Computed values

Formula  Symmetry  System  Method  Remark  Result  measured
YSb3S6  P21/m  at 300 K  r²SCAN+rVV10  -  median speed (heat carriers along the best direction) 1.8 km/s; median lifetime (heat carriers along the best direction) 6.3 ps  -
trigonal InGeTe3  P-31m, no. 162  at a temperature of 300 K  r²SCAN+rVV10  -  median speed (heat carriers along the best direction) 1.5 km/s; median lifetime (heat carriers along the best direction) 15 ps  -
BiSc3S6  P21/m  -  DFT (r2SCAN)  -  electronic permittivity 9.18; ionic permittivity 34.9; refractive index 3.03; birefringence 0.163; reflectance below the gap 0.254; electronic polarisability 36.7 Å³ per formula unit  -
tetragonal Ba5Er8Zn4O21 (barium erbium zinc oxide)  I4/m, no. 87  -  DFT (r2SCAN)  -  vibrational free energy (50 K) 51 meV/atom; vibrational free energy (100 K) 48 meV/atom; vibrational free energy (200 K) 36 meV/atom; vibrational free energy (298 K) 14 meV/atom; vibrational free energy (600 K) -91 meV/atom; vibrational free energy (1000 K) -287 meV/atom  -
tetragonal Zn2TiO4 (zinc titanium oxide)  P4322, no. 95  -  DFT (r2SCAN)  -  highest mode slope 4.4 cm-1/GPa; highest mode Gruneisen parameter 1.11; least Gruneisen parameter of modes from 50 cm-1 0.1; bulk modulus 180 GPa  Zn2TiO4 (alloy, Fd-3m): bulk modulus 162 GPa (synchrotron XRD in a diamond-anvil cell)
orthorhombic Co5B16 (cobalt boride)  Pmma, no. 51  -  DFT (r2SCAN)  -  vibrational free energy (50 K) 101 meV/atom; vibrational free energy (100 K) 101 meV/atom; vibrational free energy (200 K) 97 meV/atom; vibrational free energy (298 K) 89 meV/atom; vibrational free energy (600 K) 34 meV/atom; vibrational free energy (1000 K) -89 meV/atom  -
rhombohedral LiRuF6 (lithium ruthenium fluoride)  R-3, no. 148  at a temperature of 300 K  DFT (r2SCAN)  -  cubic forces at classical thermal displacements percent of harmonic 18; four phonon percent of heat carrying phonons scattering 21; tunnelling percent of conductivity 17  -
Ga2Si2O7  P21/c  holes  HSE06+SOC  The holes are so heavy that they may hop rather than move in bands, which the calculation assumes  highest power factor over relaxation time (300 K) 21 ×10¹⁰ W/(m K² s); highest power factor over relaxation time (600 K) 23 ×10¹⁰ W/(m K² s); highest power factor over relaxation time (900 K) 23 ×10¹⁰ W/(m K² s)  -
tetragonal EuHCl  P4/nmm, no. 129  -  DFT (r2SCAN)  -  volume 18.6 Å³/atom  -
orthorhombic ordered Sn0.75Ge0.25O2  Immm, no. 71  XPS Sn 3d signal, reference: white tin, in space group 141  DFT (r2SCAN)  -  binding energy from the valence band top 484.73 eV; binding energy shift -0.17 eV; initial state part of the shift -2.01 eV; screening part of the shift 1.84 eV  -
BeCdSn2P4  I-4  -  DFT (r2SCAN)  -  rms displacement along one axis at 0 K (Be) 0.070 Å; rms displacement along one axis at 0 K (Cd) 0.043 Å; rms displacement along one axis at 0 K (Sn) 0.037 Å; rms displacement along one axis at 0 K (P) 0.049 Å  -
trigonal ordered AgIn0.5Al0.5O2  P-3m1, no. 164  at a temperature of 300 K  DFT (r2SCAN)  -  lattice thermal conductivity (a) 14 W/(m K); lattice thermal conductivity (b) 14 W/(m K); lattice thermal conductivity (c) 18 W/(m K)  -
NbSeCl3  P2/c  electrons  r²SCAN+SOC  The undoped crystal's own electrons and holes change the coefficient by 10 μV/K or more up to 10¹⁹ per cm³ at 900 K, and the second set's often at heavier doping and lower temperature too. Those values hang on the gap, and on giving electrons and holes the same relaxation time. r2SCAN usually makes a gap too narrow. HSE06 gives these bands a gap of 1.81 eV  highest power factor over relaxation time (300 K) 6.8 ×10¹⁰ W/(m K² s); highest power factor over relaxation time (600 K) 10 ×10¹⁰ W/(m K² s); highest power factor over relaxation time (900 K) 11 ×10¹⁰ W/(m K² s)  -
tetragonal LiBeAs (lithium beryllium arsenide)  P4/nmm, no. 129  electrons in the conduction band  HSE06+SOC  -  Seebeck coefficient at 900 K (doping 1e+18 per cm³) -591 μV/K; Seebeck coefficient at 900 K (doping 1e+19 per cm³) -396 μV/K; Seebeck coefficient at 900 K (doping 1e+20 per cm³) -229 μV/K; Seebeck coefficient at 900 K (doping 1e+21 per cm³) -144 μV/K  -
orthorhombic La2ThS5 (lanthanum thorium sulfide)  Pnma, no. 62  at a temperature of 300 K  DFT (r2SCAN)  -  frequency below which heat is carried in 100 nm grains (50%) 47 cm-1; frequency below which heat is carried in 100 nm grains (90%) 125 cm-1  -
hexagonal Cs6CaS4 (cesium calcium sulfide)  P63mc, no. 186  -  r²SCAN+rVV10  -  highest phonon frequency 289 cm-1; highest longitudinal phonon frequency at gamma 289 cm-1; mean phonon frequency 105 cm-1; Debye temperature of the mean phonon frequency 202 K; widest phonon gap 55 cm-1; zero point energy 19.6 meV/atom  -